First-principles data

compound, space group, system, theory, remark, result, experiment
HfZrGe2O8, C2/m, -, GGA-PBE, -, avg. NN distance at the Ge site (6 neighbors) 1.957 angstrom, -
GaB3N2P2, Pmm2, -, PBE+D3(BJ), without LO-TO splitting, highest-frequency Γ mode without LO–TO splitting 1436 cm-1, -
CuGaSSe, P3m1, -, r2SCAN+D3(BJ)-ATM, -, DOS within ~0.2 eV of EF 0.497 states/eV per atom, -
AgHgAsS3, Cc, -4.5% biaxial strain in the (001) plane, LAK, -, calculated lowest direct band-gap energy E_dir 1.841 eV, unstrained AgHgAsS3 (Cc): band gap 1.9 eV (powder)